Calculated properties

- B1 strontium sulphide: BEEF-vdW (remark: without LO-TO splitting) highest phonon wavenumber at q = 0 (without LO–TO splitting) 170 1/cm [experiment: zone-centre TO phonon = 185 cm⁻¹]
- eta-TiNi₃: r2SCAN meta-GGA mean atomic volume 11.4 Å^3/atom [experiment: volume = 11.67 Å³/atom (diffraction)]
- zinc chromite (ZnCr₂O₄) (Fd3̄m, no. 227): vdW-DF2 ΔHf -2.19 eV/atom [experiment: formation enthalpy = -1539 kJ/mol (third-law analysis of published high-temperature equilibria)]
- triclinic ruthenium tetraphosphide, on the r2SCAN structure: r²SCAN with independent particles and HSE06's gap, where absorption reaches 1 per μm (remark: by direct transitions alone, 0.35 eV above the indirect gap) computed opt. band gap 2.27 eV [experiment: band gap = 0.64 eV (h, triclinic, powder, 400 to 550 K, thermal gap, twice the resistivity activation energy, resistivity vs temperature)]